compound, space group, case, method, remark, calculated band gap [eV], experiment
tetragonal BaFNiP, P4/nmm, (001) in-plane biaxial strain of -0.8%, DFT-HSE06, -, 0.0, -
GeCl3, R-3, on the lattice of SiCl3, HISS, -, 5.4, -
tetragonal Te2Y, P4/nmm, -, r2SCAN+SOC, -, 0.0, -
spinel N4Si3, -, -, optB86b-vdW, -, 3.4, band gap 4.8 eV (c (cubic))
orthorhombic ordered ZnS0.2Te0.8, Imm2, -, DFT-HSE06, -, 1.9, -
cubic GaInScY, F-43m, -, DFT-HSE06, -, 0.0, -
cubic AlCaHfIr, F-43m, -, DFT-r2SCAN, -, 1.2, -
orthorhombic Al2As2GaP, Imm2, -, MN12-SX, -, 2.2, -
orthorhombic AuW, Cmme, -, DFT-HSE06, -, 0.0, -
tetragonal CdPRb, P4/nmm, in the KCdP lattice, DFT-PBEsol, -, 0.5, -
rhombohedral BaLaO6RuSr, R3, -, DFT-HSE06, not the ground state, 2.3, -
monoclinic AlAs2In4Sb3, Cm, -, B3LYP, -, 0.3, -
orthorhombic AlGaIn2Sc8, Imm2, -, MS-PBEl, -, 0.0, -
Cd3HgS2Se2, R3m, +1.12% shear strain between [0001] and [11-20], DD-r2SCANH, -, 1.2, -
SnPtO4, Fdd2, -, mBJ, -, 1.9, -
ZrNbSi2, P21/m, -, DFT-HSE06, -, 0.0, -
rhombohedral Cd2Mn3SSe4, R3m, in the Cd2Zn3SSe4 lattice, PBEsol+DMFT, -, 1.5, -
tetragonal AlMoNbTa, P4mm, -, LAK, -, 0.0, -
tetragonal AgCaMgSi2, I-4m2, in the CaAgZnSi2 lattice, HISS, -, 0.0, -
rhombohedral AuCs3SSe, R3c, -, DFT-PBEsol, -, 2.0, -
rhombohedral Ag3AuSeTe, R3, -, r2SCAN+D4, -, 0.6, -
beta-O3Te, -, -, DFT-HSE06, -, 2.9, "band gap 3.25 eV (VF3-type rhombohedral (phase I, beta-O3Te), powder)"
trigonal HfSe3TeTi, P3m1, -, r2SCAN+D3(BJ), -, 0.0, -
monoclinic Br3ClH3I2Na3, Cm, -, DFT-HSE06, -, 4.6, -